DFT results

At the SCAN level, monoclinic Cs₂Hg₃I₈ in Cm, #8 shows a lattice parameter along the a axis of 7.455 Å, a b lattice parameter of 22.216 Å, a unit-cell parameter c of 7.803 Å and a unit cell parameter beta of 109.77 °.
At the DFT-PBE level, CrO₂Pd delafossite shows a lattice parameter along the a axis of 2.928 Å and a unit-cell parameter c of 18.332 Å. When it is measured, a = 2.923, c = 18.093 Å (delafossite, 300 K, hexagonal setting, synchrotron X-ray powder diffraction).
According to optB86b-vdW, tetragonal zinc dibromide in I4₁/acd, #142 has a lattice parameter along the a axis of 11.223 Å and a unit-cell parameter c of 21.957 Å. In experiments on ZnBr2 (I41/acd), a = 11.434, c = 21.8 Å.
At the DFT-HSE06 level, C15 Fe₂Zr in Fd-3m, #227 shows a lattice parameter along the a axis of 7.230 Å. Experimentally, Fe2Zr (Fd-3m) has a = 7.074 Å.
At the DFT-r2SCAN level, alpha-tin(II) selenide in Pnma, #62 shows a lattice parameter along the a axis of 11.655 Å, a b lattice parameter of 4.120 Å and a unit-cell parameter c of 4.704 Å. Experimentally, SnSe (Pnma) has a = 11.515, b = 4.159, c = 4.451 Å (on the paper's own axes).
At the revPBE level, zinc-blende manganese monosulfide shows a lattice parameter along the a axis of 5.553 Å. Experimentally, MnS (F-43m) has a = 5.6 Å (sphalerite, 298 K).
According to PBE+D3, FeGa3 in P42/mnm has a lattice parameter along the a axis of 6.208 Å and a unit-cell parameter c of 6.478 Å. As measured, it has a = 6.267, c = 6.56 Å (tetragonal, powder XRD).
At the r2SCANh level, cubic Cr₂Se₄Zn in Fd-3m, #227 shows a lattice parameter along the a axis of 10.536 Å. As measured, Cr2Se4Zn (Fd-3m) has a = 10.498 Å (cubic spinel, 300 K, X-ray diffraction).
At the HSE06+D3 level, orthorhombic nickel sulphate in Cmcm, #63 (remark: D3 may have made this false) shows a lattice parameter along the a axis of 5.143 Å, a b lattice parameter of 7.808 Å and a unit-cell parameter c of 6.286 Å. As measured, NiSO4 (Cmcm) has a = 5.155, b = 7.842, c = 6.338 Å (diffraction, on the paper's own axes).
At the LAK level, orthorhombic lithium metasilicate in Cmc2₁, #36 shows a lattice parameter along the a axis of 9.355 Å, a b lattice parameter of 5.379 Å and a unit-cell parameter c of 4.687 Å. As measured, Li2SiO3 (Cmc21) has a = 9.36, b = 5.395, c = 4.675 Å (diffraction, on the paper's own axes).
At the r2SCAN+D4 level, Cs2MgSn3Se8 in P212121 shows a lattice parameter along the a axis of 7.967 Å, a b lattice parameter of 12.867 Å and a unit-cell parameter c of 18.577 Å. As measured, Cs2MgSn3Se8 (P212121) has a = 7.905, b = 12.766, c = 18.474 Å (293 K, diffraction, on the paper's own axes).
At the DFT-PBE level, rhombohedral B₈Ce₁₅N₂₅ in R-3c, #167 shows a lattice parameter along the a axis of 14.138 Å and a unit-cell parameter c of 20.891 Å. Experiment gives it a = 14.5, c = 21.155 Å (diffraction).
According to DFT-PBEsol, cubic iron germanide has a lattice parameter along the a axis of 4.596 Å. Experiment gives FeGe (P213) a = 4.7 Å (cubic B20).
At the DFT-r2SCAN level, Cs2AgVS4 in Fddd shows a lattice parameter along the a axis of 5.850 Å, a b lattice parameter of 14.186 Å and a unit-cell parameter c of 24.556 Å. Experimentally, it has a = 5.846, b = 13.943, c = 24.241 Å (diffraction, on the paper's own axes).
At the revPBE level, orthorhombic InNaO₆Te₂ in Pbca, #61 shows a lattice parameter along the a axis of 8.599 Å, a b lattice parameter of 14.034 Å and a unit-cell parameter c of 10.919 Å. When InNaO6Te2 (Pbca) is measured, a = 8.265, b = 13.568, c = 10.673 Å (298 K, diffraction, on the paper's own axes).
According to MS2, monoclinic B₁₁Li₆O₂₂Rb₅ in C2, #5 has a lattice parameter along the a axis of 11.658 Å, a b lattice parameter of 7.096 Å, a unit-cell parameter c of 13.777 Å and a unit cell parameter beta of 107.41 °.
According to BLYP, Ni2TiSn in Fm-3m has a lattice parameter along the a axis of 6.217 Å. When it is measured, a = 6.09 Å (L2_1).
According to PBE+D3, rock-salt lanthanum monoselenide in Fm-3m, #225 has a lattice parameter along the a axis of 6.034 Å. In experiments on it, a = 6.06 Å (rock-salt).
According to B3LYP, Nb4AlC3 in P63/mmc has a lattice parameter along the a axis of 3.164 Å and a unit-cell parameter c of 24.273 Å. In the lab, Nb4AlC3 (P63/mmc) shows a = 3.12, c = 24.12 Å (MAX phase).
According to r2SCAN0, tetragonal EuPd₂Si₂ in I4/mmm, #139 has a lattice parameter along the a axis of 4.256 Å and a unit-cell parameter c of 9.882 Å. Experimentally, it has a = 4.24, c = 9.863 Å (300 K, powder X-ray diffraction).
According to revTPSS, rhombohedral sodium indate in R-3m, #166 has a lattice parameter along the a axis of 3.251 Å and a unit-cell parameter c of 16.484 Å. In experiments on NaInO2 (R-3m), a = 3.235, c = 16.35 Å (CsCl2I type).
At the PBE0 level, fcc Ca in Fm-3m shows a lattice parameter along the a axis of 5.591 Å. As measured, it has a = 5.58 Å.
At the r2SCAN+D3 level, hexagonal Ge₃Mo₅ in P6₃/mcm, #193 shows a lattice parameter along the a axis of 7.383 Å and a unit-cell parameter c of 5.088 Å.
According to DFT-r2SCAN, monoclinic NaSb in P2₁/c, #14 has a lattice parameter along the a axis of 6.796 Å, a b lattice parameter of 6.340 Å, a unit-cell parameter c of 12.493 Å and a unit cell parameter beta of 117.18 °. As measured, it has a = 6.8, b = 6.34, c = 12.48 Å (experimental cell quoted from Crystal Structures 1, on the paper's own axes).